* ZrCuPb2 (P4/nmm): DFT-PBEsol crystallographic density D_x 11.22 g/cm3, average nearest-neighbor distance 2.860 angstrom, cell length a 4.311 angstrom, unit cell dimension c 9.066 angstrom, average distance from the Pb site to the atoms in its nearest-neighbour shell 3.000 angstrom
* gamma-Ca₂SiO₄ (Pnma), (001)-plane biaxial strain: -1.5%: rigid-ion Morse (force field) E_strain 2.710 meV/atom, average in-plane stress (tensile positive) -2.130 GPa
* ordered Ge₀.₁₂₅Si₀.₈₇₅ (Amm2), (100)-plane biaxial strain: -0.5%: PET-MAD-S 1.6 (machine-learned potential) atomic volume 20 Å3/atom
* Cu₄SiCO₆ (C2), at 8 GPa: HSE03 computed band gap 2.7 eV
* hexagonal TiBaO₃, -1% uniaxial strain parallel to [1-100]: DFT-PBE (remark: without LO-TO splitting) highest optical phonon frequency at Γ 747 1/cm; vs observed: unstrained TiBaO3 (tetragonal perovskite, P4mm): highest zone-centre phonon 520 cm⁻¹ (powder, 300 K, Raman spectroscopy)
* BiPtRhLi (F-43m), at 9 GPa: DFT-PBE (remark: doubtful: the average over energy may be far from the value at the Fermi level itself, and can even change the other way) DOS within ~0.2 eV of E_F 0.889 states/eV per atom
* NbTaHfSe₆ (P3m1): DFT (LDA) DOS within ~0.2 eV of E_F 0.497 states/eV per atom
* Al₅NbTi₂ (Pmm2): DFT (LDA) (remark: doubtful: it includes the strain energy of another functional's geometry) formation energy from the elements -0.4 eV atom⁻¹
* A-type Lu₂O₃, -0.8% uniaxial strain parallel to [0001]: DFT-PBE E_strain 0.424 meV/atom, longitudinal stress in uniaxial tension (+) or compression (−) -1.146 GPa
* Al₃YLa₂O₉ (P-3m1), +0.8% uniaxial strain parallel to [11-20]: PBE0@PBE computed lowest direct band-gap energy E_dir 5.932 eV
* BiFeNb (F-43m), in the unit cell of NbFeSb: DFT-r2SCAN incompressibility 211 GPa
* ordered Hf₀.₅Zr₀.₅NCl, free-standing 2D crystal: DFT-PBEsol (remark: doubtful) conduction band minimum below the vacuum level 4.6 eV
* Ga2Al2PSb3 (Pm), +2.25% biaxial strain in the (001) plane: PBE+D3 E_strain 9.492 meV/atom, average in-plane stress (tensile positive) 2.434 GPa
* YInAlN3 (P3m1): PET-OMat-S (machine-learned potential) (remark: without LO-TO splitting) highest optical phonon frequency at Γ 611 1/cm
* tetragonal YOCl (P4/nmm): GW (G₀W₀@PBE) computed lowest direct band-gap energy E_dir 6.832 eV
* antifluorite Na₂O: DFT-PBEsol incompressibility 49 GPa; vs observed: bulk modulus 55.6 GPa (synchrotron powder X-ray diffraction in a diamond anvil cell)
* CdSnS₂ (P4/mmm): DFT (LDA) formation energy from the elements -0.6 eV atom⁻¹
* ordered Zr₀.₅Ti₀.₅S₂ (I-4m2): DFT (LDA) atomic volume 20 Å3/atom
* Co₇Mo₃Nb₂Ta (R3m): DFT-r2SCAN (remark: doubtful) atomic volume 13 Å3/atom
* GaIn₂P₂As (P3m1): HSE06+D3(BJ) computed band gap 0.8 eV
* Cd₂SrSb₂ (P-3m1): DFT (LDA) atomic volume 28 Å3/atom; vs observed: volume 30.04 Å³/atom (diffraction)
* ordered Sn₀.₂₅Ge₀.₂₅Si₀.₅O₂ (Pmmm): r2SCAN+rVV10 (remark: doubtful: it includes the strain energy of another functional's geometry) formation energy from the elements -2.4 eV atom⁻¹
* rock-salt LiCl (Fm-3m): DFT (LDA) Poisson's ratio ν_H in the Hill approximation 0.205, longitudinal acoustic velocity (polycrystalline average) 5.858 km s⁻¹, isotropic aggregate V_S 3.569 km s⁻¹, Debye characteristic temperature from elastic data 470.2 K; vs observed: Poisson's ratio 0.217 (rock salt, 300 K, Hill average of measured single-crystal constants, ultrasonic pulse), longitudinal speed of sound 5.26 km/s (298 K), transverse speed of sound 3.052 km/s (rock salt, 295 K, Hill average of measured single-crystal constants, ultrasonic pulse), Debye temperature 422 K (calorimetric, limit T to 0 K)
* Ta₂O₅ (Pmmn): vdW-DF2 atomic volume 15 Å3/atom; vs observed: Ta2O5 (Pmmm): volume 12.73 Å³/atom (diffraction)